When CoNi3Si8 (Cmmm) (+1.6% uniaxial strain along [010]) is calculated with r2SCAN, the cell volume per atom is 12.8 Å^3/atom. We ran PBE on Mg4Zn3O7 (R3m) (at 2 GPa) and found that its cell volume per atom is 9.7 Å^3/atom. When fluorite-type Al2Pt (-1% biaxial strain in the (001) plane) is calculated with PBEsol, the cell volume per atom is 17.0 Å^3/atom. As measured, unstrained Al2Pt (Fm-3m) has a volume of 17.20 Å³/atom (diffraction). We ran PET-OMat-S (machine-learned potential) on tetragonal GeNbO6Ta (#102) and found that its cell volume per atom is 12.8 Å^3/atom. When ZrTiSi2 (Pmn21) is calculated with PBE, the cell volume per atom is 16.4 Å^3/atom. When monoclinic AsLi6NbO8 (#3) (+3% uniaxial strain along [010]) is calculated with vdW-DF-C09, the cell volume per atom is 9.2 Å^3/atom. When monoclinic MgO2Zn (#8) is calculated with PBEsol, the cell volume per atom is 11.9 Å^3/atom. When Ca2Ni6P5 (I4/mmm) (-1.5% uniaxial strain along [001]) is calculated with PBEsol, the cell volume per atom is 13.2 Å^3/atom.